DFT results

formula, space group, system, method, remark, result, observed
TiIrCoRu, "F4̄3m, no. 216", -, PBEsol, -, density of states within about 0.2 eV of the Fermi level 1.882 states/eV per atom; mean Fermi velocity 1.754 10⁵ m/s; spin polarisation near the Fermi level -30.47 %; largest spin moment on one atom 1.429 μB, -
MnF3, Pm-3m, -, r²SCAN, -, density of states within about 0.2 eV of the Fermi level 0.132 states/eV per atom; spin polarisation near the Fermi level 100 %; shear modulus (Hill average) 50.16 GPa; Young's modulus (Hill average) 131.6 GPa; elastic constant C11 271.4 GPa; elastic constant C12 39.06 GPa, -
Sr₂IrGa₂, "C2/m, no. 12", -, r²SCAN, -, density of states within about 0.2 eV of the Fermi level 0.589 states/eV per atom, -
Pd₄Ag₂AlZn, "P4/mmm, no. 123", -, r2SCAN+SOC, -, density of states within about 0.2 eV of the Fermi level 0.252 states/eV per atom, -
AgAuCu₃In, "P3m1, no. 156", -, HSE06, -, density of states within about 0.2 eV of the Fermi level 0.238 states/eV per atom, -
InSb, P63/mmc, at 1 GPa, LDA (VWN), -, density of states within about 0.2 eV of the Fermi level 0.524 states/eV per atom, -
TaMoTe₄, "Amm2, no. 38", -, revTPSS, -, density of states within about 0.2 eV of the Fermi level 0.584 states/eV per atom, -
MgTiVO4, Cm, -, EV93, not the ground state, density of states within about 0.2 eV of the Fermi level 0.249 states/eV per atom; spin polarisation near the Fermi level 33.61 %; largest spin moment on one atom 2.140 μB, -
Pt2S3, R-3m, at 3 GPa, MVS, -, density of states within about 0.2 eV of the Fermi level 0.206 states/eV per atom, -
Pd₂Pb, "P6₃/mmc, no. 194", -, MS-B86bl, "doubtful: the average over energy may be far from the value at the Fermi level itself, and can even change the other way", density of states within about 0.2 eV of the Fermi level 0.489 states/eV per atom, -
Ti₂Ru₇, "Fmmm, no. 69", on the lattice of Ti2Co7, BEEF-vdW, -, density of states within about 0.2 eV of the Fermi level 1.027 states/eV per atom, -
Ti2CoPtSi2, R3m, -, LDA, -, density of states within about 0.2 eV of the Fermi level 0.655 states/eV per atom, -
FePd₆Pt, "P4/mmm, no. 123", -, LDA, -, density of states within about 0.2 eV of the Fermi level 1.279 states/eV per atom; spin polarisation near the Fermi level -12.08 %; largest spin moment on one atom 3.245 μB, -
In₃As₂Sb, "P3̄m1, no. 164", +1.2% uniaxial strain along [0001], PBEsol, -, "density of states within about 0.2 eV of the Fermi level 0.481 states/eV per atom; energy relative to the unstrained cell 0.497 meV/atom; uniaxial stress, positive in tension 0.588 GPa", -
SnIn₂Se₂Te₂, "I4̄m2, no. 119", -, vdW-DF-cx, -, density of states within about 0.2 eV of the Fermi level 0.342 states/eV per atom, -
In3BP2Sb2, Pm, -, vdW-DF, -, density of states within about 0.2 eV of the Fermi level 0.413 states/eV per atom, -
Ni₂CoCuIn₂, "P3m1, no. 156", +3% biaxial strain in the (0001) plane, PBEsol, -, "density of states within about 0.2 eV of the Fermi level 0.677 states/eV per atom; spin polarisation near the Fermi level -13.49 %; largest spin moment on one atom 0.782 μB; energy relative to the unstrained cell 21.25 meV/atom; mean in-plane stress, positive in tension 8.646 GPa", -
As₂Te₃, "R3̄c, no. 167", -, LDA, -, density of states within about 0.2 eV of the Fermi level 0.171 states/eV per atom, -
Ni3AuCu2Bi2, Amm2, -, r²SCAN, -, density of states within about 0.2 eV of the Fermi level 0.602 states/eV per atom, -
ε-Cu₃Sn, "Pmmn, no. 59", "+2.4% uniaxial strain along [010], other dimensions held", WC, -, density of states within about 0.2 eV of the Fermi level 0.263 states/eV per atom, -
ordered CaAl₁.₅Ga₂.₅, "C222, no. 21", -, r2SCAN+SOC, -, density of states within about 0.2 eV of the Fermi level 0.226 states/eV per atom, -
Ti₂CGe MAX phase, "P6₃/mmc, no. 194", -, LDA, -, density of states within about 0.2 eV of the Fermi level 0.407 states/eV per atom, -
γ''-NbNi3, I4/mmm, -, SCAN, -, density of states within about 0.2 eV of the Fermi level 0.394 states/eV per atom; mean Fermi velocity 4.223 10⁵ m/s, -
TiFeSi₂, "Fm3̄m, no. 225", on the lattice of MnFeSi2, OFR2, -, density of states within about 0.2 eV of the Fermi level 0.694 states/eV per atom; mean Fermi velocity 3.092 10⁵ m/s; spin polarisation near the Fermi level 65.44 %; largest spin moment on one atom 1.140 μB, -
CrRu₃, "Pm3̄m, no. 221", "+2.4% uniaxial strain along [001], other dimensions held", vdW-DF-cx, -, "density of states within about 0.2 eV of the Fermi level 1.108 states/eV per atom; mean Fermi velocity 4.250 10⁵ m/s; energy relative to the unstrained cell 11.51 meV/atom; uniaxial stress, positive in tension 10.60 GPa", -
Mn₃N, "P6₃22, no. 182", +0.8% biaxial strain in the (10-10) plane, PBEsol, -, "density of states within about 0.2 eV of the Fermi level 1.265 states/eV per atom; spin polarisation near the Fermi level 19.14 %; largest spin moment on one atom 1.097 μB; energy relative to the unstrained cell 1.327 meV/atom; mean in-plane stress, positive in tension 2.890 GPa", -
Ta₅Sb, "P2/m, no. 10", -, SCAN, -, density of states within about 0.2 eV of the Fermi level 0.633 states/eV per atom, -
hexagonal Mn₃Sn, "P6₃/mmc, no. 194", -, r2SCAN+rVV10, -, density of states within about 0.2 eV of the Fermi level 0.771 states/eV per atom; spin polarisation near the Fermi level -51.24 %; largest spin moment on one atom 3.779 μB, "ordered moment = 3 μB (hexagonal, AB-stacked breathing kagome, for Mn, neutron diffraction)"
NbPt3, I4/mmm, -1.2% biaxial strain in the (001) plane, r²SCAN, "doubtful: the average over energy may be far from the value at the Fermi level itself, and can even change the other way", density of states within about 0.2 eV of the Fermi level 0.491 states/eV per atom, -
Ba₂IrO₄, "I4/mmm, no. 139", "+1.6% biaxial strain in the (100) plane, other dimensions held", OFR2, -, density of states within about 0.2 eV of the Fermi level 0.562 states/eV per atom, -
Fe₂InSe₂, "I4/mmm, no. 139", -, WC, -, density of states within about 0.2 eV of the Fermi level 0.618 states/eV per atom; spin polarisation near the Fermi level 14.33 %; largest spin moment on one atom 2.484 μB; magnetocrystalline anisotropy (positive for an easy axis) 0.113 meV/atom; magnetocrystalline anisotropy per volume (positive for an easy axis) 0.955 MJ/m³; orbital moment of the most magnetic element 0.091 μB, -
Mn₆NiBi₂, "P6̄2m, no. 189", -, HSE06, not the ground state; doubtful: it relaxed to a cell whose proportions differ from the given one's by over 8%, density of states within about 0.2 eV of the Fermi level 0.249 states/eV per atom; spin polarisation near the Fermi level 4.60 %; largest spin moment on one atom 4.486 μB, -